Simulation summary

- beta-Mn-type Mo$_{3}$Co$_{2}$N: r2SCAN volume 12.2 Å³/atom; vs measured: volume = 12.34 Å³/atom (diffraction)
- Li$_{3}$PrPm$_{2}$Se$_{6}$ (C2/m): r2SCAN distance to the next valence band 0.16 eV
- TlCdInBr$_{4}$ (P2$_{1}$/m): r²SCAN+rVV10 quadrupole coupling size (In) 36.1 MHz, highest NQR line (In) 5.66 MHz
- KNiRuCl$_{6}$ (P312): r²SCAN+U+rVV10 distance to the next valence band of its spin 0.01 eV
- La$_{3}$Ni$_{2}$Sn$_{7}$ (Cmmm): r2SCAN mean Bader charge (La) 1.41 e, mean Bader charge (Ni) -0.58 e, mean Bader charge (Sn) -0.44 e
- La$_{4}$Ag$_{3}$Ga$_{2}$ (P$\bar{3}$m1): r2SCAN mean Bader charge (La) 1.22 e, mean Bader charge (Ag) -0.83 e, mean Bader charge (Ga) -1.21 e
- AgSb$_{3}$ (R$\bar{3}$m), 121Sb Mössbauer spectrum: r²SCAN+rVV10 mean isomer shift against InSb -2.26 mm/s
- Y$_{4}$NiSe$_{2}$S (P2/m): r2SCAN states at the Fermi level 0.45 per eV per atom
- CeRuSn (C2/m): r2SCAN states at Fermi level with spin-orbit coupling 0.66 per eV per atom
- HfRuTe (F$\bar{4}$3m): r2SCAN shear modulus 66.8 GPa, Young's modulus 175 GPa, Poisson ratio 0.31, density 11 g/cm³, hydrostatic bulk modulus 157 GPa, universal anisotropy index 0.01
- MnRhZn$_{6}$ (P$\bar{6}$m2): r2SCAN formation energy -0.22 eV/atom
- Li$_{7}$FeO$_{5}$F (P1): r²SCAN+U shifted to the HSE06 gap refractive index at 589 nm (at 46° from c) 1.90, refractive index at 589 nm (at 18° from a) 2.10, refractive index at 589 nm (at 46° from b) 2.14
- Cs2Li2PaTe4 (C2/m): r²SCAN+rVV10 bulk over shear modulus 1.74, longitudinal sound speed 2.88 km/s, transverse sound speed 1.64 km/s, mean sound speed 1.82 km/s, Debye temperature 165 K, minimum lattice thermal conductivity 0.32 W/(m K)
- HfTi6Sn6 (P6/mmm), 119Sn Mössbauer spectrum: r2SCAN mean isomer shift against CaSnO3 or SnO2 1.86 mm/s
- Ca$_{3}$YZr$_{2}$As$_{6}$ (C2/m): r2SCAN mean Bader charge (Ca) 1.42 e, mean Bader charge (Y) 1.80 e, mean Bader charge (Zr) 1.84 e, mean Bader charge (As) -1.63 e
- Rb$_{8}$Fe$_{2}$O$_{7}$ (P2$_{1}$/c): r²SCAN+U gap slope with pressure 93.7 meV/GPa, calculated gap slope with log volume -3.40 eV, calculated least direct gap slope with log volume -3.44 eV, log moment slope with log volume 0.04, hydrostatic bulk modulus 36.3 GPa
- MgMnVF$_{6}$ (P4$_{2}$nm): HSE06 calculated least direct gap 3.55 eV
- titanium tetrabromide (P2$_{1}$/c): r²SCAN+rVV10 formation energy -1.33 eV/atom; vs measured: formation enthalpy = -618 kJ/mol (SnBr4 type)
- Zr3Fe3CuGe2 (P-62m): r2SCAN field gradient Vzz (Cu) -3.44 ×10²¹ V/m², field gradient's asymmetry (Cu) 0.00, quadrupole coupling size (Cu) 18.3 MHz, highest NQR line (Cu) 9.15 MHz, field gradient Vzz (Ge) -2.62 ×10²¹ V/m², field gradient's asymmetry (Ge) 0.00
- SrIn$_{2}$Sn$_{6}$ (Cmmm): r2SCAN formation energy -0.05 eV/atom
- Ag3Br2Cl3 (Cm): r²SCAN+rVV10 nearest neighbours (Ag–Cl) 2.47 Å, nearest neighbours (Ag–Br) 2.59 Å
- CsSr$_{2}$TaO$_{5}$ (Immm): r²SCAN+SOC valence spin splitting 0.00 meV, valence spin splitting coefficient α 0.00 eV Å, conduction spin splitting 0.00 meV, conduction spin splitting coefficient α 0.00 eV Å
- Th6Mn23-type Yb$_{6}$Fe$_{23}$ (Fm$\bar{3}$m): r2SCAN calculated band gap with spin-orbit coupling 0.00 eV
- rubidium copper trichloride (C2/c): HSE06 calculated least direct gap 2.80 eV
- Ca$_{2}$Ag$_{2}$Zn$_{3}$ (C2/m): r2SCAN reflectance (450 nm) 69 %, reflectance (550 nm) 74 %, reflectance (633 nm) 75 %, reflectance (650 nm) 75 %
- niobium triselenide (P2$_{1}$/m): r²SCAN+rVV10 absorption of a small sphere in water (400 to 700 nm) 6.9 μm²/μm³, absorption of a small sphere in water (700 to 1350 nm) 3.3 μm²/μm³
- C$_{32}$H$_{28}$Ag$_{2}$F$_{2}$N$_{2}$O$_{4}$ (P$\bar{1}$): r²SCAN+rVV10 electron density of states mass 6.1 m_e, effective density of conduction states at 300 K 3.8e+20 per cm³, distance to the next conduction band 0.01 eV, hole mass 48 m_e, hole density of states mass 11 m_e, effective density of valence states at 300 K 9.4e+20 per cm³
- C$_{15}$H$_{10}$N$_{2}$O$_{2}$S (Cc): r²SCAN+rVV10 formation energy -0.10 eV/atom
- Sc$_{3}$Pt$_{2}$Si$_{4}$ (C2/m): r2SCAN plasma frequency 3.05 eV, rms Fermi velocity 3.95 ×10⁵ m/s, resistivity times mean free path 22.6 ×10⁻¹⁶ Ω m², lowest plasma frequency 2.38 eV, highest plasma frequency 3.55 eV, resistivity times mean free path along best axis 17.7 ×10⁻¹⁶ Ω m²
- BaSc$_{4}$Al$_{5}$ (P4/mmm): r2SCAN permittivity at 633 nm (ε1) -3.2, permittivity at 633 nm (ε2) 25
- RbAg$_{2}$PS$_{4}$ (I$\bar{4}$2m): r²SCAN+rVV10 mean Bader basin volume (Rb) 24.2 Å³, mean Bader basin volume (Ag) 22.2 Å³, mean Bader basin volume (P) 10.4 Å³, mean Bader basin volume (S) 25.8 Å³
- C$_{8}$H$_{9}$NO$_{4}$S (P$\bar{1}$): r²SCAN+rVV10 elastic constant (C11) 23.6 GPa, elastic constant (C12) 6.0 GPa, elastic constant (C13) 12.8 GPa, elastic constant (C22) 22.5 GPa, elastic constant (C23) 7.6 GPa, elastic constant (C33) 15.8 GPa